Calculated properties

r2SCAN predicts that V6Fe7 in R-3m (remark: doubtful) has a formation energy of 0.02 eV/atom.
mBJ gives a neutral thallium-on-potassium antisite (site 1 of 2) in rhombohedral K2TlAsCl6 in R3, No. 146 (30-site supercell) a calculated widest gap near the Fermi level of 2.764 eV and a calculated gap between filled and empty levels of 2.764 eV.
PBEsol predicts that a neutral La vacancy (next to 3 P and 3 S) in La8P4S3 in C2/m (30-atom cell, from the pure elements) has a formation energy of 4.51 eV.
PBEsol predicts that a neutral H interstitial in CsCdN3O6 in R3 (33-atom cell) has a net spin moment of the cell of 1 μB and a largest spin moment on one atom of 0.302 μB.
PET-OMat-S (machine-learned potential) predicts that a bismuth-on-phosphorus substitution in cubic RbK2P in Fm-3m, No. 225 (substitution level 1/8) has a substitution energy of -0.50 eV.
HSE12s predicts that cubic Ba2CaFeO6(110) in Fm-3m, No. 225 (11.5 Å thick) has a net magnetic moment of 0.40 μB/atom.
r2SCAN predicts that monoclinic CuIrS2(100) in C2/m, No. 12 (17.5 Å thick) has a surface energy of 0.92 J/m2.
HSE06 gives monoclinic Rb2CaSn2Se4 in C2/m, No. 12 a calculated smallest direct gap of 1.276 eV.
r2SCAN predicts that CsS3 in P-1 has a volume of 31.8 Å³/atom. Experimentally, CsS3 (P-1) has a volume of 30.64 Å³/atom (diffraction).
r²SCAN+SOC gives a neutral N interstitial in LaPt4Zn in F-43m (24-atom cell) a density of states within about 0.4 eV of the Fermi level of 0.430 states/eV per atom.
PBEsol gives hexagonal AgAuAl2O4 in P-6m2, No. 187 a formation energy of -2.02 eV/atom.
MACE-MPA-0 (machine-learned potential) gives the (11-20) surface of InGaP2 in R-3m (6.0 Å film) a surface energy of 0.57 J/m2.
vdW-DF-cx gives Sc2TaBC in C2 a density of states within about 0.4 eV of the Fermi level of 0.557 states/eV per atom.
PBEsol gives B substituting for C (site 4 of 6) in Ta4NbV3C8 in Pmm2 (1 in 16) a substitution energy of 0.23 eV.
HSE06 gives rhombohedral LuIn17As18 in R3m, No. 160 a calculated widest gap near the Fermi level of 0.619 eV and a calculated gap between filled and empty levels of 0.619 eV.
mBEEF predicts that a (001)-cut slab of HfCrP (thickness ~8 Å, Nb replacing the outermost Hf atoms) (remark: doubtful) has a density of states within about 0.2 eV of the Fermi level of 0.674 states/eV per atom, a spin polarisation near the Fermi level of -20.17 % and a largest spin moment on one atom of 2.887 μB.